We ran HSE06 on LuSb3F12 in Cm, No. 8 and found that its computed bandgap energy is 6.08 eV. In the lab, LiI (NaCl structure, Fm-3m) shows a band gap of 6.1 eV. When lithium iodide (LiI) in P6_3/mmc, No. 194 is calculated with HSE06, the computed bandgap energy is 5.37 eV. We ran HSE06 on LaAuO3 in C2/m, No. 12 and found that its computed bandgap energy is 3.59 eV. Experimentally, BaZn2As2 (I4/mmm) has a band gap of 0.23 eV (tetragonal ThCr2Si2-type (beta), ceramic, four-probe dc conductivity). When β-BaZn2As2 in I4/mmm is calculated with HSE06, the computed bandgap energy is 0.28 eV. When Li6MgSiH4 in I4/mmm, No. 139 is calculated with r2SCAN, the computed bandgap energy is 0.22 eV. When Ba4O(IO6)(OH) in Amm2, No. 38 is calculated with GW (G0W0@HSE06), the computed bandgap energy is 3.52 eV. When K2NiF4-type Rb2MgF4 in I4/mmm, No. 139 is calculated with PBE0, the computed bandgap energy is 9.23 eV. When KP4N7 in Pnma, No. 62 is calculated with r2SCAN, the computed bandgap energy is 4.48 eV. When Li3Zn2B2O5(BO3) in Cm is calculated with HSE06, the computed bandgap energy is 5.28 eV. We ran PBE on sodium hydroxide (NaOH) in Pnma, No. 62 and found that its computed bandgap energy is 3.09 eV. When TiSnF8 in P4/mmm, No. 123 (start: r²SCAN) is calculated with GW (G0W0@r2SCAN), the computed bandgap energy is 6.78 eV. We ran r2SCAN on K3OF in R-3, No. 148 and found that its computed bandgap energy is 1.68 eV. When GeSb4Te4 in P-3m1 is calculated with r2SCAN+D4, the computed bandgap energy is 0.00 eV. We ran HSE06 on KNa2Au3As2 in R-3m and found that its computed bandgap energy is 0.58 eV. We ran r2SCAN+rVV10 on CsMgSb in P4/nmm, No. 129 and found that its computed bandgap energy is 1.12 eV. When LiSrBi in Pnma, No. 62 is calculated with HSE06, the computed bandgap energy is 1.04 eV.